Simulation summary

BaHgS2 in Pmc21 / GGA-PBEsol / average volume per atom: 27.1 Å³/atom; vs measured: volume 27.86 Å³/atom (296 K, diffraction)
orthorhombic CuGeO3 in Pmma / RPBE (remark: it relaxed far from the starting structure) / static k value: 6.0
HgSb₄S₈ in C2/c / GGA-PBEsol / average volume per atom: 23.1 Å³/atom; vs measured: volume 24.64 Å³/atom (diffraction)
rocksalt RbCl in Fm-3m / B3LYP / static k value: 5.5; vs measured: static permittivity 4.92 (298 K)